Simulation summary

When monoclinic ordered Rb0.4Na0.6Br (C2/m) is calculated with LDA, the hole mass (harmonic mean over directions) is 1.278 m_e. We ran PBEsol on monoclinic ordered In0.25Al0.75P0.75Sb0.25 (Cm) and found that its hole mass (harmonic mean over directions) is 0.259 m_e. We ran LDA on monoclinic ordered Ga0.2Al0.8As0.4Sb0.6 (Cm) and found that its hole mass (harmonic mean over directions) is 0.274 m_e. We ran vdW-DF2 on Cd3HgS3Se (Cm) (remark: doubtful: the gap is so narrow that the bands may be inverted) and found that its hole mass (harmonic mean over directions) is 0.120 m_e. When monoclinic Li4SO3H4 (Pm) is calculated with r²SCAN, the hole mass (harmonic mean over directions) is 1.234 m_e. When HgAlBSnO6 (R3) is calculated with HSE06, the hole mass (harmonic mean over directions) is 1.660 m_e. When rhombohedral Sr3Bi2 (R-3c) is calculated with r2SCAN+SOC (remark: doubtful), the hole mass (harmonic mean over directions) is 0.264 m_e. We ran r2SCAN+D3(BJ) on a nanosheet of 2H-SnS2 (2L) and found that its hole mass (harmonic mean over directions) is 0.444 m_e. We ran r²SCAN on tetragonal GeC (P4_2/mnm) and found that its hole mass (harmonic mean over directions) is 0.558 m_e, its shear modulus (Hill average) is 129.6 GPa, its Young's modulus (Hill average) is 311.3 GPa, its elastic constant C12 is 101.3 GPa, its elastic constant C13 is 72.52 GPa and its elastic constant C33 is 437.1 GPa. When Be6Hg2MgZn3Te12 (Cm) is calculated with HSEsol, the hole mass (harmonic mean over directions) is 0.429 m_e. We ran HISS on hexagonal NiCl2 (P6_3mc) and found that its hole mass (harmonic mean over directions) is 1.136 m_e and its largest spin moment on one atom is 1.712 μB. As measured, NiCl2 (R-3m) has an ordered moment of 2.11 μB (for Ni). When rhombohedral Cu3AgAl4O8 (R-3m) is calculated with PBEsol (remark: doubtful), the hole mass (harmonic mean over directions) is 1.023 m_e.